wurtzite BeS (P6_3mc) was studied in r2SCAN meta-GGA (remark: without LO-TO splitting), where its highest phonon wavenumber at q = 0 (without LO–TO splitting) equals 606 cm^-1.

ordered Cd0.4Zn0.6Te (I-4m2) was studied in DFT (PBEsol) (remark: without LO-TO splitting), where its highest phonon wavenumber at q = 0 (without LO–TO splitting) equals 190 cm^-1.

the Mn-Co compound MnCo (Pmma) was studied in SOGGA (remark: without LO-TO splitting), where its highest phonon wavenumber at q = 0 (without LO–TO splitting) equals 329 cm^-1.

Within PET-OMAD-S (machine-learned potential), ordered Zr0.5Ti1.5Ge (I4mm) (remark: without LO-TO splitting) is found to have a highest phonon wavenumber at q = 0 (without LO–TO splitting) of 314 cm^-1.

Experiment gives unstrained ZnSe (zincblende, F-43m) a highest zone-centre phonon of 207 cm⁻¹ (Raman scattering). the zinc selenide ZnSe (R3m) ((0001) plane strained biaxially by -1%) was studied in PET-OMat-S (machine-learned potential) (remark: without LO-TO splitting), where its highest phonon wavenumber at q = 0 (without LO–TO splitting) equals 228 cm^-1.

Within PET-OMAD-S (machine-learned potential), the Ta-Ga compound Ta3Ga (Pm-3n) (remark: without LO-TO splitting) is found to have a highest phonon wavenumber at q = 0 (without LO–TO splitting) of 229 cm^-1.

BeBrCl2Cs (Cc) (uniaxial strain ∥ [100]: +1.2%) was studied in DFT (PBEsol) (remark: without LO-TO splitting), where its highest phonon wavenumber at q = 0 (without LO–TO splitting) equals 596 cm^-1.

As2Ga5N6Sb3 (P3m1) was studied in MACE-MPA-0 (machine-learned potential) (remark: without LO-TO splitting), where its highest phonon wavenumber at q = 0 (without LO–TO splitting) equals 531 cm^-1.

Within r²SCAN+D3(BJ), BrHIY (R3m) (remark: without LO-TO splitting) is found to have a highest phonon wavenumber at q = 0 (without LO–TO splitting) of 1013 cm^-1.

the Pt-Au compound PtAu5 (C2/m) (at 8 GPa) was studied in DFT (PBEsol) (remark: without LO-TO splitting), where its highest phonon wavenumber at q = 0 (without LO–TO splitting) equals 181 cm^-1.

Lu2PdAg (P4/mmm) (on the lattice of Y2PdAg) was studied in PET-OMat-S (machine-learned potential) (remark: without LO-TO splitting), where its highest phonon wavenumber at q = 0 (without LO–TO splitting) equals 107 cm^-1.

Pb4SnS4Se (R3m) was studied in HSE06 hybrid DFT (remark: without LO-TO splitting), where its highest phonon wavenumber at q = 0 (without LO–TO splitting) equals 237 cm^-1.